DFT results

rVV10 gives PbIn₄Ge₃Te₄ (Pm) (+0.75% biaxial strain in the (001) plane) an energy relative to the unstrained cell of 0.829 meV/atom and a mean in-plane stress, positive in tension of 0.502 GPa.
MACE-MPA-0 (machine-learned potential) predicts that Pt₂PdFe₄Mn (Pmmm) has a formation energy of -0.10 eV per atom.
DFT (r2SCAN) predicts that AlGaIn₂As₄ (R3m) has a lattice constant a of 4.162 Å, a lattice constant c of 40.95 Å, a density of 5.076 g/cm³ and a mean distance to the nearest neighbour of 2.516 Å.
DFT (r2SCAN) gives AgTeS₂ (Pmn2₁) (+2% biaxial strain in the (010) plane) a volume of 25.7 Å³ per atom.
PBEsol+DMFT predicts that Ni₃Co₃FeMn (C2/m) has a largest lasting moment of a d shell in the paramagnet of 2.919 μB and a largest instantaneous moment of a d shell of 3.243 μB.
DFT-LDA gives GeBi₆Te₁₀ (R3̄m) (remark: doubtful: it includes the strain energy of another functional's geometry) a formation energy of -0.20 eV per atom. In experiments on GeBi6Te10 (R-3m), the formation enthalpy is -312.8 kJ/mol (powder, 298 K, EMF of concentration cells).
DFT (r2SCAN) gives Cr2GaC MAX phase (P63/mmc) (-3% biaxial strain in the (0001) plane) a density of states within about 0.2 eV of the Fermi level of 0.652 states/eV per atom, an energy relative to the unstrained cell of 23.78 meV/atom and a mean in-plane stress, positive in tension of -12.18 GPa.
hybrid DFT (HSE06) gives WAgLiO₄ (I4̄) a calculated smallest direct gap of 4.843 eV.
GFN1-xTB (tight binding) predicts that Al2PAs (R-3m) (remark: without LO-TO splitting) has a highest zone-center phonon frequency of 439 cm⁻¹.
DFT (PBEsol) predicts that SnPbSeTe (P2/m) has a shear modulus (Hill average) of 28.51 GPa, a Young's modulus (Hill average) of 71.62 GPa, a Poisson's ratio (Hill average) of 0.256, a longitudinal speed of sound in a polycrystal of 3.433 km/s, a transverse speed of sound in a polycrystal of 1.966 km/s and an elastic Debye temperature of 209.4 K. Measurements on SnPbSeTe (alloy, Fm-3m) find a Debye temperature of 180 K (from elastic constants, from measured sound speeds).
PET-OMAD-S (machine-learned potential) predicts that ZnCd₄STe₄ (R3m) (remark: without LO-TO splitting) has a highest zone-center phonon frequency of 269 cm⁻¹.
DSH gives BaIn2O4 (I4/mmm) a calculated smallest direct gap of 3.300 eV. Measurements on BaIn2O4 (monoclinic, P21/c) find a band gap of 2.8 eV (powder, diffuse reflectance).
hybrid DFT (HSE06) gives t-HfO₂ (+1.6% uniaxial strain along [110], other dimensions held) (remark: doubtful: two programs disagree under PBEsol) an energy relative to the unstrained cell of 4.216 meV/atom.
DFT (PBEsol) gives GaMnGe (P4/nmm) (+2.4% biaxial strain in the (001) plane) a lattice constant a of 3.972 Å, a lattice constant c of 5.674 Å, a density of 7.318 g/cm³, a mean distance to the nearest neighbour of 2.491 Å, a shortest distance from Ge to its first shell of neighbours of 2.477 Å and a longest distance from Ge to its first shell of neighbours of 2.811 Å. Experimentally, unstrained GaMnGe (Cu2Sb type, P4/nmm) has a = 3.963, c = 5.895 Å.
WC gives Cu2CoAl4 (P4/mmm) a density of states within about 0.2 eV of the Fermi level of 0.412 states/eV per atom.
vdW-DF3-opt1 gives Al₅PdLa (P4/mmm) a bulk modulus of 82 GPa.
DFT (r2SCAN) gives C15 ZrFe2 (Fd-3m) (-1.5% biaxial strain in the (001) plane) a net magnetic moment of 1.10 μB per atom. Experimentally, unstrained ZrFe2 (Fd-3m) has a net moment of 1.05 μB/atom (at 4.2 K).
WC gives Hf3Pt2PdAl3 (P-62m) a density of states within about 0.2 eV of the Fermi level of 0.294 states/eV per atom.
DFT (r2SCAN) predicts that Y₄Sb₃S (Pmm2) has a formation energy of -1.50 eV per atom.
MACE-MPA-0 (machine-learned potential) gives Al₄AgPt₂Ru (Pmmm) (remark: without LO-TO splitting) a highest zone-center phonon frequency of 331 cm⁻¹.
HSE12 gives Cd₅FeY (P4/mmm) (+1.6% biaxial strain in the (110) plane) (remark: not the ground state) a net magnetic moment of 0.00 μB per atom.
MACE-MPA-0 (machine-learned potential) predicts that Ti2ZrSe5Te (P3m1) (remark: doubtful: it includes the strain energy of another functional's geometry) has a formation energy of -1.11 eV per atom.
HISS predicts that SnCdO₂ (Pmm2) (at 4 GPa) has a calculated band gap of 1.19 eV.
DFT (r2SCAN) gives Sn₄Ag₂Ni (C2/m) a density of states within about 0.2 eV of the Fermi level of 0.356 states/eV per atom, a shear modulus (Hill average) of 31.54 GPa, a Young's modulus (Hill average) of 83.05 GPa, a Poisson's ratio (Hill average) of 0.317, a longitudinal speed of sound in a polycrystal of 3.768 km/s and a transverse speed of sound in a polycrystal of 1.952 km/s.